Computed values

formula, symmetry, system, method, remark, result, measured
B2 AuZn, Pm-3m, -, PBE, -, bulk modulus 119 GPa, "bulk modulus = 138.4 GPa (single crystal, from measured elastic constants)"
HgZnS2, R3m, -0.8% biaxial strain in the (11-20) plane, PBEsol, -, "energy relative to the unstrained cell 0.980 meV/atom; mean in-plane stress, positive in tension -0.869 GPa", -
Bi4S3Te3, -, "freestanding sheet, +3% in-plane uniaxial strain perpendicular to the shortest lattice vector, other dimensions fixed", PBEsol, -, mean distance to the nearest neighbour 2.904 Å; height between the outermost atoms 7.130 Å; shortest distance from S to its first shell of neighbours 2.741 Å; longest distance from S to its first shell of neighbours 3.218 Å, -
SSn2Te, R-3m, constrained to the Pb2STe lattice, LDA, -, bulk modulus 44 GPa, -
BaHgO2, R-3m, "uniaxially strained by +2.4% along [1-100], zero transverse strain", LDA, -, calculated band gap 2.20 eV, -
O3RuTi, R3c, at 2.5 gigapascals, PBEsol, -, calculated band gap 0.32 eV, -
BiNaO6Sn2, P4mm, constrained to the NaBiTi2O6 lattice, r2SCAN, doubtful: it relaxed to a cell whose proportions differ from the given one's by over 8%, hole mass (harmonic mean over directions) 1.426 m_e, -
Hf2O8SiSn, I-4m2, under biaxial strain of -4.5% in the (110) plane, r2SCAN, -, lattice constant a 6.720 Å; lattice constant c 6.089 Å; density 7.669 g/cm³; mean distance to the nearest neighbour 1.811 Å; shortest distance from Sn to its first shell of neighbours 1.883 Å; longest distance from Sn to its first shell of neighbours 1.883 Å, -
CMoSiTa, R3m, -, LDA, -, calculated band gap 0.00 eV, -
Cl6PbTi, R3, -, vdW-DF2, -, elastic constant C33 34.30 GPa; elastic constant C44 11.40 GPa; Poisson's ratio (Hill average) 0.359, -
AgMo, Cmmm, -, r2SCAN, -, volume 16.2 Å³/atom, -
Fe2SeTe, Pmmn, -, PBE, -, density of states within about 0.2 eV of the Fermi level 0.973 states/eV per atom; spin polarisation near the Fermi level -21.46 %; largest spin moment on one atom 1.595 μB, -
AgCl6Cs2Y, Fm-3m, under biaxial strain of +2% in the (001) plane, PBEsol, -, static dielectric constant 13.6, -
Ge2IrRu, Pmc21, -, PET-OMAD-S (machine-learned potential), -, formation energy -0.31 eV/atom, -
Hg4SeTe3, P-4m2, -, PBE, -, calculated band gap 0.00 eV, -
Bi2FeLaO6, R3, at 5 gigapascals, PBEsol, doubtful, hole mass (harmonic mean over directions) 2.099 m_e, -
CSi, Pmma, -, LDA, without LO-TO splitting, highest zone-center phonon 1102 cm-1, "CSi (3-layer polytype, F-43m): highest zone-centre phonon = 795 cm⁻¹ (Raman)"
AlGaSb2, P3m1, uniaxial strain ∥ [1-100]: +1%, LDA, -, lowest optical phonon at the zone centre (negative if imaginary) 40.40 cm⁻¹, -
Ba2TiSnO6, P4/mmm, -, WC, -, calculated band gap 2.25 eV, -
S3SeSn2, P3m1, under biaxial strain of -1% in the (0001) plane, GW (G0W0 from PBE), -, calculated band gap 1.28 eV, -
MnCoPt, I4mm, "+1.5% biaxial strain in the (100) plane, other dimensions held", PBEsol, doubtful, energy relative to the unstrained cell 6.069 meV/atom, -
CaSr3, Pm-3m, -, PBE, -, density 2.445 g/cm³; mean distance to the nearest neighbour 4.174 Å; lattice constant a 5.903 Å; mean distance from the Sr site to its 12 nearest neighbours 4.174 Å, -
As2GaIn2N, Imm2, -, PBE, -, lattice constant a 3.921 Å; lattice constant b 12.23 Å; lattice constant c 5.609 Å; density 5.720 g/cm³; mean distance to the nearest neighbour 2.289 Å; shortest distance from In to its first shell of neighbours 2.199 Å, -
O8Si3Sn, C2/m, under biaxial strain of -3% in the (010) plane, r2SCAN, -, longest distance from Sn to its first shell of neighbours 2.006 Å; strain normal to the (010) plane 1.905 %, -